DFT results

hybrid DFT (HSE06) predicts that Sn<sub>2</sub>Te<sub>3</sub>O<sub>8</sub> (space group Cmcm, #63) has a theoretical electronic band gap of 3.40 eV. DFT (r2SCAN) predicts that Cs<sub>2</sub>RuO<sub>4</sub> (space group Pnma, #62) has a theoretical electronic band gap of 1.38 eV. r2SCANh gives Mg<sub>16</sub>Ge<sub>7</sub>Si<sub>8</sub>CN<sub>32</sub> (space group P1, #1) a theoretical electronic band gap of 3.54 eV. r2SCAN+rVV10 predicts that Ho2ZnSb4 (space group P-4m2) (remark: 4f levels left out) has a theoretical electronic band gap of 0.00 eV. DFT (r2SCAN) gives Cu<sub>3</sub>SbSe<sub>4</sub> (space group P-43m, #215) a theoretical electronic band gap of 0.00 eV. Experimentally, Cu3SbSe4 (I-42m) has a band gap of 0.29 eV (roughly, a direct gap, at room temperature, by diffuse reflectance, on a polycrystal). hybrid DFT (HSE06) gives MnN (space group R3m, #160) a theoretical electronic band gap of 0.00 eV. DD-r2SCANH with spin-orbit coupling gives Ag<sub>2</sub>CdSiS<sub>4</sub> (space group Pmn2<sub>1</sub>, #31) a theoretical electronic band gap of 2.65 eV. When Ag2CdSiS4 (Pmn21) is measured, the band gap is 2.56 eV (powder, diffuse reflectance). hybrid DFT (HSE06) gives wolframite InNbO<sub>4</sub> a theoretical electronic band gap of 4.84 eV. r2SCAN+rVV10 predicts that YAlSe<sub>3</sub> (space group Pm, #6) has a theoretical electronic band gap of 2.00 eV. hybrid DFT (HSE06) gives BaLaCuS<sub>3</sub> (space group Pnma, #62) a theoretical electronic band gap of 1.91 eV. hybrid DFT (HSE06) gives CuSn<sub>2</sub>Sb<sub>3</sub> (space group Cc, #9) a theoretical electronic band gap of 0.00 eV. hybrid DFT (HSE06) gives Sc<sub>7</sub>NbMo<sub>12</sub>O<sub>48</sub> (space group P1, #1) a theoretical electronic band gap of 0.64 eV.